First-principles data

Formula  Space group  measured  Functional  Average volume per atom [Å³ per atom]
Ba4PdSn  C2/c  -  r2SCAN meta-GGA  44
Ce5AmP6  C2/m  -  r2SCAN+rVV10  25
LuMnO3  P63cm  volume = 11.98 Å³/atom (diffraction)  r2SCAN+U  12
W4Rh5Cu  Pmmm, #47  -  r2SCAN meta-GGA  14
C5H8O3S2  P2_1/c, #14  volume = 11.37 Å³/atom (150 K, diffraction)  r2SCAN+rVV10  11
Sc4GeBiSe2  P2/m, #10  -  r2SCAN meta-GGA  22
Tl2BaCeF8  Pmmm, #47  -  r2SCAN meta-GGA  19
TaNb2Ge2  P4/mbm  -  r2SCAN meta-GGA  17
BiCu5S4  Pmmn, #59  -  r2SCAN meta-GGA  19
LaCu2In2  I4/mmm, #139  -  r2SCAN meta-GGA  21
Ni8Si2P  Immm, #71  -  r2SCAN meta-GGA  11
TlCrGe2Cl8  P-3  -  r2SCAN+U+rVV10  25
C4H12CuN10O2  P2_1/c, #14  volume = 9.33 Å³/atom (294 K, diffraction)  r2SCAN+rVV10  9
Na4LiNi5O10  C2/m, #12  -  r2SCAN+U  10
Cr4USe8  R-3m, #166  -  r2SCAN meta-GGA  23
In4Ga5Sn  P4/nmm, #129  -  r2SCAN meta-GGA  23